DFT results

When Rb2Te [P63/mmc] (at 6 GPa) is calculated with PET-MAD-S 1.6 (machine-learned potential), the volume is 33.3 Å³/atom. When antiperovskite Y3TlC is calculated with SCAN, the volume is 23.4 Å³/atom. When MnFe2Co [P2/m] is calculated with PET-OMat-S (machine-learned potential), the volume is 11.3 Å³/atom. In experiments on Ge (Fd-3m) at ambient pressure, the volume is 22.63 Å³/atom (diffraction). When alpha-germanium (pressure: 1.5 GPa) is calculated with MACE-MPA-0 (machine-learned potential), the volume is 22.9 Å³/atom. We ran PBE on NiPt3GeSi3 [Pm] and found that its volume is 15.0 Å³/atom. Experimentally, unstrained LaAlO3 (Pm-3m) has a volume of 11.11 Å³/atom (diffraction). When cubic perovskite lanthanum aluminate ((111) in-plane biaxial strain of +1.2%) is calculated with MACE-MPA-0 (machine-learned potential), the volume is 11.3 Å³/atom. When Si8C7Ge [Pm, #6] ((100) in-plane biaxial strain of +1%) is calculated with PET-OMat-S (machine-learned potential), the volume is 11.7 Å³/atom. When CuSn3 intermetallic [P4/mmm, #123] is calculated with PBEsol, the volume is 22.2 Å³/atom. We ran PBE on Mo3Ag intermetallic [Pm-3m, #221] and found that its volume is 16.1 Å³/atom. We ran PBEsol on Ru5Co2MnNi2 intermetallic [P4/mmm, #123] and found that its volume is 12.1 Å³/atom. When Ga4TeSe3 [P-3m1] (P-3m1 order with 17% unlike pairs) is calculated with rev-vdW-DF2, the volume is 26.4 Å³/atom. When Ge3Si [P-4m2, #115] is calculated with PBEsol, the volume is 22.0 Å³/atom. We ran SevenNet-l3i5 (machine-learned potential) on Ta3WN4 [Imm2] (+1% biaxial strain in the (010) plane) and found that its volume is 11.0 Å³/atom. In experiments on RuZr (Pm-3m), the volume is 17.16 Å³/atom (diffraction). When B2 RuZr [Pm-3m] is calculated with PBEsol, the volume is 16.9 Å³/atom. When Ti2InN MAX phase (pressure: 3 GPa) is calculated with PBEsol, the volume is 13.8 Å³/atom. We ran r²SCAN on AuPb2Sn2 intermetallic [Ccc2, #37] ((001) in-plane biaxial strain of -1%) and found that its volume is 27.3 Å³/atom. When CaAl2Si2-type BaCd2As2 is calculated with MACE-MPA-0 (machine-learned potential), the volume is 28.3 Å³/atom. We ran PBE+D3(BJ) on InTaS2Se2 [Pm, #6] and found that its volume is 23.4 Å³/atom. We ran GFN1-xTB (tight binding) on Sn3GeSi2 [P3m1, #156] ((10-10) in-plane biaxial strain of +1%) and found that its volume is 28.0 Å³/atom. We ran PBEsol on Pd4GeSi [P-6m2] and found that its volume is 14.2 Å³/atom. When magnesium zinc oxide (MgZnO2) [P3m1, #156] (-2% uniaxial deformation along [0001]) is calculated with SevenNet-l3i5 (machine-learned potential), the volume is 12.2 Å³/atom. When TiZr2Al intermetallic [R-3m, #166] is calculated with PBE, the volume is 19.9 Å³/atom. Measurements on PbSe (Fm-3m) find a volume of 28.45 Å³/atom (120 K, diffraction). We ran r2SCAN+rVV10 on B1 lead selenide and found that its volume is 28.8 Å³/atom. Measurements on AlAs (F-43m) at ambient pressure find a volume of 22.67 Å³/atom (diffraction). When zinc-blende AlAs [F-43m] (at 4 GPa) is calculated with MACE-MPA-0 (machine-learned potential), the volume is 22.4 Å³/atom.